Simulation summary

K4InTaCl12 (space group R-3m); HSE06@PBE; calculated bandgap: 3.25 eV
TiSi2O6 (space group C2), (001) biaxial strain, ε = +1.5%; DFT (PBE); calculated bandgap: 4.08 eV
Ga3AlBi4 (space group R3m); HSEsol; calculated bandgap: 0.00 eV
Cr2Mo4CN5 (space group P3m1); DFT (r2SCAN); calculated bandgap: 0.00 eV
Co3Ni2Si10 (space group Immm), +1.2% shear strain between [001] and [100]; DFT (PBE); calculated bandgap: 0.00 eV
Cu7InO4 (space group C2/m), (001) biaxial strain, ε_∥ = -3%, ε_⊥ = 0; HSE06+D3(BJ); calculated bandgap: 0.69 eV
InTlNP (space group R3m); DFT (PBE); calculated bandgap: 0.00 eV
ordered In0.5GaAl0.5O3 (space group R3), uniaxial strain ε = +3% along [1-100]; PBE0@PBE; calculated bandgap: 4.85 eV
ordered GeS0.25Se0.25Te0.5, two-dimensional crystal; DFT (LDA); calculated bandgap: 0.76 eV
Mn2AuZn (space group P4/mmm), -1.5% uniaxial strain along [001]; DFT (PBE); calculated bandgap: 0.00 eV
zinc-blende BP; HSE06@PBE; calculated bandgap: 1.96 eV [lab value: band gap = 2.0 eV (298 K)]
ordered Mg0.5Cd0.5S0.5Se0.5 (space group P3m1), (10-10) biaxial strain, ε = -1.6%; DFT (PBE); calculated bandgap: 1.38 eV
ScIn2AlO6 (space group R3); TPSS; calculated bandgap: 2.74 eV
ordered Cd0.8Hg0.2Te (space group R3m), (0001) biaxial strain, ε = +1.6%; r²SCANh; calculated bandgap: 0.89 eV [lab value: unstrained Cd0.8Hg0.2Te (alloy, F-43m): band gap = 1.05 eV (300 K, optical transmission)]
C2SiN4 (space group Cc); HSE06@PBE (remark: doubtful: the k-points may have missed a band edge, or a crossing of bands); calculated bandgap: 2.93 eV
cubic BaCl2, uniaxial strain ε = +1.5% along [001]; B3PW91; calculated bandgap: 7.23 eV
GaCrO3 (space group R3c); hybrid DFT (HSE06); calculated bandgap: 4.24 eV
ordered W0.5Mo0.5Te2 (space group P-3m1), (0001) biaxial strain, ε = -1.5%; DFT (LDA); calculated bandgap: 0.61 eV
Ni3Pd2RuFe2 (space group Pmm2), (010) biaxial strain, ε = +0.75%; PW91; calculated bandgap: 0.00 eV
TaFeSe4, two-dimensional crystal, uniaxial strain of +3.6% parallel to the shortest primitive vector, no Poisson relaxation; DFT (PBEsol); calculated bandgap: 0.00 eV
Br2Cl3F3 (space group Cm); HSE06@PBE; calculated bandgap: 3.10 eV
LuCs3Br6 (space group Fm-3m), at 0.5 GPa; PBE0@PBE; calculated bandgap: 6.04 eV
ordered W0.75Mo0.25S2 (space group Imm2), uniaxial strain ε = -2% along [100]; GFN1-xTB (tight binding); calculated bandgap: 1.78 eV [lab value: W0.75Mo0.25S2 (alloy, P63/mmc): band gap = 2.27 eV (1 layer, 300 K, scanning tunnelling spectroscopy)]
ScGe2SbTe5 (space group P3m1), (0001) biaxial strain, ε_∥ = +1%, ε_⊥ = 0; DFT (PBE); calculated bandgap: 0.42 eV
GaS, two-dimensional crystal; hybrid DFT (HSE06); calculated bandgap: 3.38 eV
FeAl3Co4 (space group P4/mmm), (100) biaxial strain, ε = +3%; DFT (LDA); calculated bandgap: 0.00 eV
InAl3As2N2 (space group C2); PBE+D3; calculated bandgap: 1.00 eV
hexagonal-diamond Ge (space group P63/mmc), +0.5% uniaxial strain along [11-20]; hybrid DFT (HSE06); calculated bandgap: 0.22 eV
InMnO3 (space group P63/mmc), -1.6% biaxial strain in the (0001) plane; TPSS (remark: not the ground state); calculated bandgap: 0.00 eV
cubic perovskite RuSrO3, at 10 GPa; DFT (PBE); calculated bandgap: 0.00 eV [lab value: RuSrO3 (Pnma) at ambient pressure: band gap = 0 eV (a metal, no gap)]
TlCsBrF2 (space group Imm2), uniaxial ε_[001] = +2%, ε_⊥ = 0; GLLB-SC; calculated bandgap: 3.76 eV
InAgRb2Cl6 double perovskite (space group Fm-3m); HSE06@PBE; calculated bandgap: 2.24 eV